## Cd2Ge2P3As (C2, #5)
r²SCAN results
computed largest Eg near the Fermi energy: 0.928 eV
computed gap between the highest occupied and lowest unoccupied levels: 0.928 eV

## Cu3P2O8 (R3, #146)
r²SCAN results
remark: not the ground state
largest single-site spin moment (m_max): 0.700 μB
expt.: Cu3P2O8 (P-1): ordered moment = 0.68 μB (for Cu)